DFT results

Within DFT (PBEsol), ordered Hf$_{0.25}$Zr$_{0.25}$Ti$_{0.5}$O$_{2}$ (#3) (+1.5% uniaxial strain along [010], other dimensions held) is found to have a reciprocal of the direction-averaged inverse hole effective mass of 1.495 m_0, a strain energy of 1.424 meV atom⁻¹ and a σ (uniaxial, tension positive) of 3.195 GPa.
Within GLLB-SC, ordered Sr$_{0.5}$Ca$_{0.5}$S (#123) is found to have a reciprocal of the direction-averaged inverse hole effective mass of 0.636 m_0.
Within DFT (PBEsol), ordered In$_{1.5}$Ga$_{0.5}$O$_{3}$ (#155) (+2.25% biaxial strain in the (10-10) plane) (remark: doubtful) is found to have a reciprocal of the direction-averaged inverse hole effective mass of 1.459 m_0.
Bi$_{2}$WO$_{6}$ (bismuth tungstate) (#64) (+1% uniaxial strain along [001]) was studied in DFT (PBE) (remark: doubtful), where its reciprocal of the direction-averaged inverse hole effective mass equals 1.605 m_0.
Hf$_{2}$ZrSnO$_{8}$ (#1) was studied in vdW-DF-C09 (remark: doubtful), where its reciprocal of the direction-averaged inverse hole effective mass equals 2.411 m_0.
InGaB2N4 (P3m1) was studied in DFT (PBEsol), where its reciprocal of the direction-averaged inverse hole effective mass equals 0.679 m_0.
Within DFT (PBEsol), Ge3Si3N8 (P31c) is found to have a reciprocal of the direction-averaged inverse hole effective mass of 1.390 m_0.
SiGe (R-3m) (+1% biaxial strain in the (10-10) plane) was studied in DFT (PBE) (remark: doubtful: the gap is so narrow that the bands may be inverted), where its reciprocal of the direction-averaged inverse hole effective mass equals 0.069 m_0.
BaPbHf$_{2}$O$_{6}$ (#123) was studied in DFT (PBE) (remark: doubtful), where its reciprocal of the direction-averaged inverse hole effective mass equals 1.568 m_0.
PbSnO$_{2}$ (#28) was studied in DFT (LDA), where its reciprocal of the direction-averaged inverse hole effective mass equals 1.194 m_0.
Within DFT (PBE), InGaScAlO$_{6}$ (#146) (+1.5% uniaxial strain along [0001]) (remark: doubtful) is found to have a reciprocal of the direction-averaged inverse hole effective mass of 2.143 m_0.
ordered Si$_{0.25}$Ge$_{0.75}$O$_{2}$ (#71) was studied in GLLB-SC, where its reciprocal of the direction-averaged inverse hole effective mass equals 1.558 m_0.
AlB$_{3}$As$_{4}$ (#187) was studied in PBE+D3(BJ), where its reciprocal of the direction-averaged inverse hole effective mass equals 0.470 m_0.
Within DFT (r2SCAN), WO3 (Cmcm) (+1.2% uniaxial strain along [001]) (remark: doubtful) is found to have a reciprocal of the direction-averaged inverse hole effective mass of 1.607 m_0.
Within DFT (PBEsol), Sr2BiTaO6 (Pmm2) (at 6 GPa) (remark: doubtful) is found to have a reciprocal of the direction-averaged inverse hole effective mass of 1.215 m_0.
Within DFT (PBE), ordered MgPb$_{2}$S$_{2.5}$Se$_{0.5}$ (#156) (on the lattice of Mg2Cd4S5Se) is found to have a reciprocal of the direction-averaged inverse hole effective mass of 0.622 m_0.
Within DFT (r2SCAN), GeSiO4 (P-421m) is found to have a reciprocal of the direction-averaged inverse hole effective mass of 1.287 m_0.
ordered Zn$_{1.5}$Cd$_{0.5}$Sn$_{0.5}$Si$_{0.5}$O$_{4}$ (#160) was studied in r2SCAN+D3(BJ)-ATM (remark: doubtful), where its reciprocal of the direction-averaged inverse hole effective mass equals 2.125 m_0.
Within DFT (LDA), ScPb$_{2}$NbO$_{6}$ (#25) (-1.6% uniaxial strain along [010]) is found to have a reciprocal of the direction-averaged inverse hole effective mass of 0.478 m_0, a strain energy of 2.317 meV atom⁻¹ and a σ (uniaxial, tension positive) of -3.448 GPa.
YScGaN$_{3}$ (#12) was studied in DFT (r2SCAN), where its reciprocal of the direction-averaged inverse hole effective mass equals 0.465 m_0.
Within SCAN, CaTiO$_{3}$ (calcium titanate) (#38) is found to have a reciprocal of the direction-averaged inverse hole effective mass of 1.281 m_0.
Within DFT (r2SCAN), ordered Hf$_{1.5}$Zr$_{1.5}$N$_{2}$O$_{3}$ (#8) (remark: doubtful) is found to have a reciprocal of the direction-averaged inverse hole effective mass of 1.503 m_0.
CsSnClIBr (#123) (+2.4% uniaxial strain along [100], other dimensions held) was studied in DFT (PBE), where its reciprocal of the direction-averaged inverse hole effective mass equals 0.070 m_0 and its σ (uniaxial, tension positive) equals 0.837 GPa.
Within DFT (PBEsol), Mg$_{5}$ZnO$_{6}$ (#65) (at 2.5 GPa) is found to have a reciprocal of the direction-averaged inverse hole effective mass of 0.815 m_0.
Within rSCAN, alpha-cesium lead bromide (+1.2% uniaxial strain along [110]) is found to have a reciprocal of the direction-averaged inverse hole effective mass of 0.197 m_0. Experiment gives unstrained CsPbBr3 (Pnma) a hole mass of 0.24 m_e (single crystal, angle-resolved photoelectron spectroscopy).
HfSn$_{3}$O$_{8}$ (#47) was studied in DFT (PBE), where its reciprocal of the direction-averaged inverse hole effective mass equals 1.610 m_0.
HfSnO$_{4}$ (#65) (+2% uniaxial strain along [010]) was studied in rSCAN, where its reciprocal of the direction-averaged inverse hole effective mass equals 1.729 m_0.
Na$_{2}$SnMoO$_{6}$ (#148) was studied in DFT (PBE), where its reciprocal of the direction-averaged inverse hole effective mass equals 3.128 m_0.
8H-silicon carbide (+0.75% uniaxial strain along [11-20]) was studied in DFT (r2SCAN), where its reciprocal of the direction-averaged inverse hole effective mass equals 0.614 m_0. Experimentally, unstrained SiC (4H, P63mc) has a hole mass of 1 m_e (density-of-states).
Within GLLB-SC, an atomically thin sheet of ordered InTe$_{0.25}$Se$_{0.25}$S$_{0.5}$ (+2% uniaxial strain in its plane, at right angles to a shortest lattice vector, other dimensions held) is found to have a reciprocal of the direction-averaged inverse hole effective mass of 0.304 m_0.
In$_{4}$Al$_{2}$P$_{5}$Sb (#6) was studied in DFT (PBEsol) (remark: doubtful: the gap is so narrow that the bands may be inverted), where its reciprocal of the direction-averaged inverse hole effective mass equals 0.168 m_0.
Within DFT (LDA), ordered InSe$_{0.5}$S$_{0.5}$ (#31) is found to have a reciprocal of the direction-averaged inverse hole effective mass of 0.573 m_0.